The Hf_Al^× defect (site 1 of 2) in Hf2Zr2Al3 (#65) (simulation box of 28 atoms) was studied in DFT-PBEsol, where its electronic density of states near the Fermi level (within about 0.4 eV) equals 0.735 states/eV per atom.

BiMn7O12 (#8) was studied in DFT (r2SCAN), where its length of lattice vector a equals 10.53 angstrom, its b equals 7.449 angstrom and its cell length c equals 7.449 angstrom. In the lab, it shows a = 7.545, c = 7.536 Å (monoclinic quadruple perovskite, 300 K, Im setting, neutron powder diffraction, on the paper's own axes).